Calculated properties

ScMnSn (Pnma)
functional: PET-OMat-S (machine-learned potential)
atomic volume: 20.2 Å³ per atom

BaCu<sub>2</sub>SnGe (I4mm)
functional: HSE06
atomic volume: 22.2 Å³ per atom

Sn<sub>2</sub>GeS<sub>6</sub> (R-3)
functional: r2SCAN+rVV10
atomic volume: 21.9 Å³ per atom

YNi<sub>3</sub> (R-3m)
functional: SevenNet-l3i5 (machine-learned potential)
atomic volume: 14.4 Å³ per atom
measured: volume = 14.57 Å³/atom (diffraction)